CoPd intermetallic (space group P4/mmm) by r2SCAN => magnetization M 1.2 μB per atom [observed: CoPd (alloy, Fm-3m): saturation moment per atom 1.165 μB (magnetic induction)]
hafnium titanium niobium oxide (Hf₂TiNbO₈) (space group P2/m), constrained to the Hf₂TiVO₈ lattice by PBE => maximum atom-resolved spin moment 0.251 μB
AlB₂InN₄ (space group P4̄m2) by r2SCAN => K_0 248 GPa
LaYGa2O6 (space group P-3m1) by LDA => computed smallest direct gap 2.591 eV
ZnAl2CGe (space group P3m1) by PBE => D_calc 3.979 g/cm^3, mean NN distance 2.289 Å, cell parameter a 3.322 Å, lattice parameter c 8.906 Å, mean Zn-site bond distance (CN = 9) 3.126 Å
hafnium bromide (HfBr₂), nanosheet by LDA => ionisation energy 4.4 eV
HfTiS4 (space group P-3m1), -1% biaxial strain in the (0001) plane by HSE06 => computed bandgap 0.8 eV
rock-salt SeZn by rev-vdW-DF2 (remark: without LO-TO splitting) => maximum zone-center phonon frequency (no LO-TO splitting) 28 cm⁻¹ [observed: SeZn (zinc blende, F-43m): highest zone-centre phonon 205 cm⁻¹ (powder, 300 K, Raman scattering)]
HfSSe₃Sn, nanosheet by PBEsol => E_vac − E_F 5.9 eV
C₄HfSi₃ (space group P3m1), under 20 GPa by r2SCAN => hole conductivity effective mass (directional harmonic mean) 2.357 m0
CsCl-type AuLi (space group Pm3̄m) by r2SCAN (remark: doubtful) => mean Fermi velocity ⟨v_F⟩ 9.611 10⁵ m/s
HfS₃SeZr (space group P3m1), +2% uniaxial strain parallel to [0001] by r2SCAN+rVV10 => atomic volume 24 Å³/atom
AsBiO₆Ru₂ (space group R3) by MACE-MPA-0 (machine-learned potential) (remark: doubtful: it relaxed to a cell whose proportions differ from the given one's by over 8%) => formation energy -1.0 eV/atom
Ba₂O₈Si₂Zr (space group P4bm) by PBE => cell parameter a 8.842 Å, lattice parameter c 5.268 Å, D_calc 4.436 g/cm^3, mean NN distance 1.837 Å, shortest Si–neighbor distance in the first coordination shell 1.605 Å, maximum distance from Si to its first-shell neighbors 1.679 Å
PtNi3Ge4 (space group Pm), +2.25% biaxial strain in the (100) plane, other dimensions held by PBEsol (remark: doubtful) => E_strain 12.56 meV per atom
Sb (space group Pm-3m) by LDA => atomic volume 28 Å³/atom [observed: volume 31.55 Å³/atom (diffraction)]
VZnAs (space group C2) by MACE-MPA-0 (machine-learned potential) => VRH shear modulus G 33.46 GPa, Young's modulus (Voigt–Reuss–Hill average) 91.66 GPa
Ge₂Sc₂SeTe₄ (space group Cm) by PBEsol (remark: doubtful) => electron effective mass 0.50 m0
scandium indium nitride (Sc₅In₂N₇) (space group I4/mmm), (001)-plane biaxial strain: -0.75% by PBEsol => cell parameter a 3.171 Å, lattice parameter c 32.05 Å, D_calc 5.694 g/cm^3, mean NN distance 2.229 Å, shortest In–neighbor distance in the first coordination shell 2.242 Å, maximum distance from In to its first-shell neighbors 2.360 Å
hcp Pd (space group P6₃/mmc) by PET-OMat-S (machine-learned potential) => K_0 159 GPa [observed: Pd (fcc, Fm-3m): bulk modulus 180 GPa]
LaOSbZn (space group P4/nmm) by r2SCAN0 => computed bandgap 1.6 eV
BiLi₂O₆Sb (space group P4/m), under 6 GPa by optB88-vdW => atomic volume 12 Å³/atom
potassium chromium oxide (KCrO₂) (space group C2/m) by rSCAN => maximum atom-resolved spin moment 2.825 μB
CGeSi₂ (space group P3m1), (112̄0)-plane biaxial strain: -0.8% by PBE => computed bandgap 0.0 eV
MgCoO2 (space group P3m1) by PET-OMat-S (machine-learned potential) (remark: without LO-TO splitting) => maximum zone-center phonon frequency (no LO-TO splitting) 616 cm⁻¹
Nb4VN5 (space group C2/m) by PBE (remark: not the ground state) => formation energy -1.0 eV/atom
MoAl₂ intermetallic (space group I4₁/amd), under 4 GPa by MACE-MPA-0 (machine-learned potential) => atomic volume 15 Å³/atom
hexagonal GeO₂, (0001)-plane biaxial strain: +1% by PBEsol (remark: doubtful) => hole conductivity effective mass (directional harmonic mean) 4.380 m0
cadmium telluride (CdTe₅) (space group Pmna), -0.5% uniaxial strain parallel to [010] by r2SCAN+D3(BJ)-ATM => computed bandgap 0.0 eV
WZ InP by PBEsol => polycrystalline shear wave velocity 2.586 km s⁻¹, Debye temperature (elastic) 292.4 K [observed: InP (F-43m): transverse speed of sound 3.1 km/s; InP (zincblende, F-43m): Debye temperature 321 K (0 K)]
GeO₄Si (space group P6₃mc) by PBE => computed bandgap 4.0 eV
GaIn₂PSb₂ (space group P3m1) by PBEsol+D3(BJ) => atomic volume 28 Å³/atom